Simulation summary

| formula | symmetry | system | method | volume per atom [Å3/atom] | measured |
|---|---|---|---|---|---|
| CuAsTe | P-3m1 | - | r2SCAN+SOC | 25.0 | - |
| CHf$_3$O$_2$ | #71 | - | DFT-r2SCAN | 12.1 | - |
| alpha-PbO2-type germanium(IV) oxide | - | - | PET-OMAD-S (machine-learned potential) | 9.2 | GeO2 (P42/mnm): volume 9.26 Å³/atom (diffraction) |
| HfN$_4$TiZr$_2$ | #187 | - | DFT-r2SCAN | 11.3 | - |
| SiGe3 | R3m | +1.5% biaxial strain in the (0001) plane | r2SCAN+rVV10 | 22.4 | - |
| AgFPbTe | #129 | at 6 GPa | SevenNet-l3i5 (machine-learned potential) | 21.0 | - |
| B20 CoSi | P213 | +3% uniaxial strain along [111] | GFN1-xTB (tight binding) | 11.6 | - |
| Ta4ZnGeC2 | P-6m2 | - | rSCAN | 14.2 | - |
| Br$_2$CsFSn | #11 | - | DFT-HSE06 | 33.1 | - |
| Ca$_2$GaIrRuSi | #25 | - | DFT-HSE06 | 20.8 | - |
| thionyl difluoride | #29 | - | r2SCAN+D3(BJ) | 16.5 | - |
| Ge$_4$MoW | #65 | - | DFT-HSE06 | 14.9 | - |
| hexagonal close-packed platinum | - | - | SevenNet-0 (machine-learned potential) | 15.7 | Pt (Fm-3m): volume 15.09 Å³/atom (diffraction) |
| beta1-Cu3Al | Fm-3m | - | DFT (LDA) | 11.5 | - |
| Cu$_5$Sn | #216 | - | DFT-HSE06 | 13.9 | - |
| SiGeN2O | P1 | - | DFT-r2SCAN | 12.2 | - |